Simulation summary

formula; symmetry; system; method; remark; result; expt.
InGa₂P₃; Imm2, No. 44; -1% biaxial strain in the (001) plane; GFN1-xTB (tight binding); -; "strain energy 1.511 meV atom⁻¹; average in-plane stress (tensile positive) -1.054 GPa"; -
SnGeO2; Cmc21; at 1 GPa; rev-vdW-DF2; -; V/N 15.9 Å^3/atom; -
aluminum nitride; -; -; GGA-PBEsol; -; "a-axis length 3.115 Å; c 4.989 Å; mass density 3.248 g/cc; mean nearest-neighbour (NN) spacing 1.893 Å; shortest Al–X distance (X any atom) 1.893 Å"; a = 3.111 Å (wurtzite), density 3.26 g/cm³ (wurtzite, 300 K)
NbWS₂Te₂; -; sheet, -1% biaxial strain in its plane; r²SCAN; doubtful; workfunction 4.87 eV; -
Li₁₂TeMoN₈; P-4m2, No. 115; -; GGA-PBEsol; -; V/N 9.9 Å^3/atom; -
Pb2CaWO6; Fm-3m; -; GGA-PBEsol; doubtful; electron effective mass m* 0.29 m₀; -
wurtzite CdO; P63mc; +1% biaxial strain in the (0001) plane; PBE0; -; calculated minimum vertical band gap 1.804 eV; unstrained CdO (Fm-3m): smallest direct gap 2.3 eV (approximate)
Zn₂SeTe; P-4m2, No. 115; +1% uniaxial strain along [110]; GGA-PBE; -; "a-axis length 4.235 Å; c 5.925 Å; mass density 5.271 g/cc; mean nearest-neighbour (NN) spacing 2.556 Å; shortest Te–neighbor distance in the first coordination shell 2.645 Å; longest Te bond length in the first coordination shell 2.645 Å"; -
K2SnCl6; P21/c; -; GGA-PBE; -; shortest Sn–X distance (X any atom) 2.465 Å; -
platinum digermanide; I4/mmm, No. 139; -; GGA-PBEsol; -; calculated Eg 0.00 eV; PtGe2 (Pnnm): band gap 0 eV (metallic, no gap)
Pt; Fm-3m; at 3 GPa; GGA-PBEsol; -; "DOS within ~0.2 eV of EF 1.740 states/eV per atom; mean Fermi speed 4.435 10⁵ m/s; direction-averaged Drude plasma frequency 8.980 eV; direction-averaged ρλ 3.423 10⁻¹⁶ Ω m²"; Pt (Fm-3m) at ambient pressure: plasma energy 6.6 eV (300 K, infrared Drude fit)
Bi₄PO₄Cl; C2/m, No. 12; -3% biaxial strain in the (001) plane; GGA-PBE; -; "longest Bi bond length in the first coordination shell 2.413 Å; εzz (z normal to the (001) plane) 2.120 %"; -
Sb8Se6Te5S; -; sheet; GGA-PBE; -; harmonic average of the effective mass of holes over crystal directions 0.251 m₀; -
alpha-quartz silica; P3₂21, No. 154; -; GGA-PBEsol; -; formation energy per atom -2.74 eV/atom; formation enthalpy -911 kJ/mol (α-quartz, 298 K)
GdTlW2O8; C2/c; -; PBE+U; -; "a-axis length 11.11 Å; lattice constant b 10.84 Å; c 7.488 Å; lattice angle β of the conventional cell 130.4 °"; -
γ-silicon nitride; Fd-3m, No. 227; -; DFT-LDA; -; formation energy per atom -1.42 eV/atom; formation enthalpy -776 kJ/mol (powder, oxide melt drop solution calorimetry)
ZnGaAlSe₄; I-4, No. 82; at 2 GPa; r²SCAN; -; "frequency of the lowest Γ-point optical mode (negative values denote imaginary frequencies) 83.46 cm-1; average electronic part of the relative permittivity 6.279; n∞ (orientational average) 2.506; Δn (ne − no) 0.023"; -
MgCdSSe; R3m, No. 160; +2.4% uniaxial strain along [0001]; GGA-PBEsol; without LO-TO splitting; maximum zone-center phonon frequency (no LO-TO splitting) 327 cm-1; -
TiTaNb₂Ru₄; Amm2, No. 38; -; MACE-MPA-0 (machine-learned potential); -; formation energy per atom -0.38 eV/atom; -
Hf4Se3S5; Cm; Cm order with 50% unlike pairs; PBE+D3(BJ); -; E_rel (reference: Cm ordering, 58% unlike pairs) -0.291 meV atom⁻¹; -
Ba₂PbSn₃O₉; P4/mmm, No. 123; at 10 GPa; GGA-PBE; -; electron effective mass m* 0.23 m₀; -
Ba2CrSi3; Pnma; -; GGA-PBE; -; "a-axis length 8.708 Å; lattice constant b 5.842 Å; c 12.61 Å"; -
PbSnSeTe; R3m, No. 160; -; GGA-PBEsol; without LO-TO splitting; maximum zone-center phonon frequency (no LO-TO splitting) 122 cm-1; -
HfSn₃O₈; C222, No. 21; -1.5% biaxial strain in the (001) plane; r²SCAN; -; "a-axis length 5.552 Å; lattice constant b 10.23 Å; c 5.736 Å; mass density 6.753 g/cc; mean nearest-neighbour (NN) spacing 2.050 Å; shortest Hf–neighbor distance in the first coordination shell 2.049 Å"; -